Within r²SCAN, CrAs2 (chromium diarsenide) in Cmc2_1, no. 36 is found to have an a-axis lattice constant of 3.082 Å, a b of 11.42 Å, a unit cell dimension c of 5.219 Å, a calculated density of 7.297 g/cm3, a mean nearest-neighbor separation of 2.439 Å and a smallest interatomic separation of 2.422 Å.
Within r²SCAN, a Zn substitutional on In (ZnIn) (8-fold site) in Y3In4 in R-3, no. 148 (1 out of 16) is found to have an a-axis lattice constant of 14.04 Å, a unit cell dimension c of 6.372 Å, an average bond length at the dopant site (8 nearest neighbors) of 3.066 Å and a change in cell volume per atom of -1.115 %.
Measurements on TiCo3 (Pm-3m) find a = 3.612 Å (295 K). L12 TiCo3 in Pm-3m, no. 221 was studied in PBEsol, where its a-axis lattice constant equals 3.547 Å.
A Sb substitutional on Se (SbSe) (site 3 of 4) in SnGeSe4 in P1, no. 1 (1 out of 24) was studied in r²SCAN, where its a-axis lattice constant equals 6.680 Å, its b equals 6.572 Å, its unit cell dimension c equals 8.387 Å, its average bond length at the dopant site (2 nearest neighbors) equals 2.744 Å and its change in cell volume per atom equals -1.394 %.